DFT results

SiSe$_2$ (silicon diselenide) (space group I$\bar{4}$2d) / PET-OMat-S (machine-learned potential) / atomic volume 27.8 Å3/atom; vs lab value: SiSe2 (Ibam): volume 28.25 Å³/atom (diffraction)
ordered In$_{0.25}$Ga$_{0.75}$As$_{0.75}$Sb$_{0.25}$ (space group Cm) / LDA / atomic volume 25.2 Å3/atom
Al2Si2O7 (space group C2/c) / MACE-MPA-0 (machine-learned potential) / atomic volume 10.9 Å3/atom
beta-silicon carbide / PBE / atomic volume 10.5 Å3/atom; vs lab value: volume 10.35 Å³/atom (diffraction)
Ti$_2$GeO$_6$ (space group C2) / rigid-ion Morse (force field) / atomic volume 18.5 Å3/atom
t-barium tetrafluorostannate / PBE+D3 / atomic volume 18.4 Å3/atom
CsYCdN$_2$ (space group P222) / MACE-MPA-0 (machine-learned potential) / atomic volume 26.2 Å3/atom
Ag (silver) / optB88-vdW / atomic volume 18.0 Å3/atom; vs lab value: volume 16.87 Å³/atom (diffraction)
ScBi$_3$O$_4$Se$_2$ (space group Amm2) / PBE / atomic volume 18.3 Å3/atom
ordered Sb$_2$Se$_{1.5}$Te$_{1.5}$ (space group P2/m) / r2SCAN+rVV10 / atomic volume 30.2 Å3/atom
Co$_2$NiCu$_2$ (space group Immm) / PBEsol / atomic volume 10.7 Å3/atom
sapphire (aluminum oxide) / PBEsol / atomic volume 8.6 Å3/atom; vs lab value: volume 8.47 Å³/atom (diffraction)